First-principles data

crystal & symmetry & case & observed & theory & remark & result \\
\hline
WPSb & Cmc21 & - & - & r²SCAN+rVV10 & - & density of states within about 0.2 eV of the Fermi level 0.197 states/eV per atom \\
HfSi$_{2}$Zr & Pmc2$_{1}$, No. 26 & (010) face, 10.5 Å thick film & - & DFT (PBEsol) & - & mean distance to the nearest neighbour 2.552 Å; distance between the film's outermost nuclei 9.434 Å; shortest distance between two atoms 2.406 Å \\
CoF$_{4}$Ni & Cmmm, No. 65 & - & - & DFT (PBE) & - & largest spin moment on one atom 2.571 μB \\
In$_{2}$NP & P3m1, No. 156 & - & - & DFT (PBE) & - & formation energy 0.11 eV/atom \\
S$_{3}$Se$_{2}$Zn$_{5}$ & R3m, No. 160 & - & - & SevenNet-0 (machine-learned potential) & - & formation energy -0.76 eV/atom \\
CoNiSi$_{4}$ & R$\bar{3}$m, No. 166 & - & - & revPBE & doubtful & density of states within about 0.2 eV of the Fermi level 0.194 states/eV per atom \\
ScVS2Se2 & P3m1 & - & - & PBE+D3(BJ) & - & lattice constant a 3.329 Å; lattice constant c 12.48 Å \\
HfMg$_{2}$O$_{10}$Ti$_{2}$Zr & Cm, No. 8 & - & - & DFT (r2SCAN) & doubtful & mean electron effective mass 2.99 m_e \\
Br$_{2}$CsK & - & (11$\bar{2}$0) slab, ~7 Å thick, outermost Cs replaced by Tl & - & DFT (PBE) & - & electron affinity 2.25 eV \\
Al$_{16}$Pt$_{7}$Ti$_{6}$ & Fm$\bar{3}$m, No. 225 & Sn substituting for Al (Sn$_\text{Al}$) (12-fold site), 1 out of 16 & - & DFT (PBE) & - & lattice constant a 12.31 Å; mean distance from the doped site to its 12 nearest neighbours 2.891 Å; change in volume per atom 1.932 % \\
Pd2Ni3 & Immm & (001) surface, 6.8 Å film & - & DFT (PBEsol) & doubtful: it includes the strain energy of another functional's geometry & surface energy 2.08 J/m2 \\
Mo$_{2}$Ti & Fmmm, No. 69 & (010) face, 9.1 Å thick film & - & DFT-LDA & doubtful: it includes the strain energy of another functional's geometry & surface energy 2.83 J/m2 \\
C15 HfNi$_{2}$ & Fd$\bar{3}$m, No. 227 & - & a = 6.906 Å (diffraction) & DFT (PBE) & - & lattice constant a 6.927 Å; density 11.82 g/cm³; mean distance to the nearest neighbour 2.590 Å; mean distance from Hf to its 16 nearest neighbours 2.904 Å \\
Ge$_{3}$N$_{8}$Si$_{3}$ & Pm, No. 6 & neutral missing Si atom (v$_\text{Si}$) (site 1 of 3), 28-atom supercell & - & DFT (PBE) & - & mean outward shift of the defect site's first shell of neighbours 0.053 Å; largest shift of a host atom 0.241 Å \\
rutile WO2 & P42/mnm & - & - & WC & - & density of states within about 0.2 eV of the Fermi level 0.265 states/eV per atom \\
rock-salt NZr & - & (110) face, 6.5 Å thick film & - & DFT (PBEsol) & doubtful: it includes the strain energy of another functional's geometry & surface energy 3.06 J/m2 \\